First-principles data

[DFT (PBEsol)] orthorhombic MgZn2O3 (space group Imm2), biaxially strained by +1% in the (001) plane: calculated band gap E_g = 1.4 eV [expt.: MgZn2O3 (alloy, P63mc): band gap = 3.99 eV (film, optical transmission)]
[GW (G0W0@PBE)] cubic TiPtGe (space group F-43m), lattice parameters set to HfPtGe values: calculated band gap E_g = 1.1 eV